When Ge1 O4 Si1 in Cmmm (uniaxially strained by +2.4% along [001], zero transverse strain) is calculated with PBE0@PBE, the computed energy gap is 5.41 eV.
When As4Ga3AlN8 in P-4 (on the lattice of In4Ga3AlN8) is calculated with PBE, the DOS within ~0.4 eV of E_F is 0.203 states/eV per atom.
We ran PBEsol on Pd4GeSi in P-6 (-1.5% biaxial strain in the (0001) plane) and found that its computed energy gap is 0.00 eV.
We ran non-SCC DFTB (tight binding) on 24R-SiC in R3m (+1.2% [1-100] uniaxial strain) and found that its strain energy is 2.011 meV per atom and its stress along the uniaxial loading direction (positive for tension) is 4.990 GPa.
We ran HSE06 on Mo1 Se4 W1 in P-6m2 ((0001) in-plane biaxial strain of +4.5%) and found that its computed energy gap is 0.80 eV. In the lab, Mo0.5W0.5Se2 (monolayer, P63/mmc) shows an optical gap of 1.65 eV (monolayer, 12 K, photoluminescence).
We ran PBEsol on MgGeO3 in R32 and found that its mass density is 4.966 g/cm3, its average distance from each atom to its closest neighbor is 1.933 Å, its unit-cell parameter a is 5.012 Å, its unit-cell parameter c is 13.37 Å and its average nearest-neighbor distance at the 6-coordinate Ge site is 1.928 Å. Measurements on MgGeO3 (ilmenite, R-3) find a density of 4.97 g/cm³.
When cubic SrTiO3 in Pm-3m is calculated with B3LYP, the computed energy gap is 3.49 eV. As measured, it has a band gap of 3.2 eV (cubic perovskite).
We ran LDA on Mn1 Te2 Zn1 in R3m (in the CoZnTe2 lattice) and found that its DOS within ~0.2 eV of E_F is 0.582 states/eV per atom, its Fermi velocity averaged over the Fermi surface is 2.579 10⁵ m/s, its spin polarisation near the Fermi level is -52.94 % and its largest local magnetic moment (spin contribution) is 4.058 μ_B.
We ran SevenNet-0 (machine-learned potential) on Au1 C2 K1 N2 in R-3 and found that its E_f is -0.18 eV atom⁻¹.
We ran PBE on CdZnO2 in P3m1 and found that its volume is 14.5 Å^3/atom.
When Al2 Au3 Ga1 Te6 in Cm is calculated with MS2 (remark: doubtful: it includes the strain energy of another functional's geometry), the E_f is -0.19 eV atom⁻¹.
When Ti2NbTa2C5 in R3m (-3% uniaxial strain along [0001], other dimensions held) is calculated with PBEsol, the DOS within ~0.2 eV of E_F is 0.315 states/eV per atom, the strain energy is 17.21 meV per atom and the stress along the uniaxial loading direction (positive for tension) is -17.49 GPa.
We ran PBEsol on Ba1 O6 Sc2 Zr1 in P21/c and found that its average nearest-neighbor distance at the 4-coordinate Ba site is 2.689 Å.
When C2 In2 Mn3 Ru3 in Pmmm is calculated with PBEsol (remark: not the ground state), the magnetic moment per atom is 0.74 μ_B/atom.
When O5 Ta2 in Pmmn (-3% [001] uniaxial strain) is calculated with PBE, the hole effective mass (harmonic mean over directions) is 1.832 m0.
We ran rigid-ion Morse (force field) on Ca2 O4 Sn1 in Pbam (-1% [001] uniaxial strain) (remark: without LO-TO splitting) and found that its maximum zone-center phonon frequency (no LO-TO splitting) is 726 cm^-1.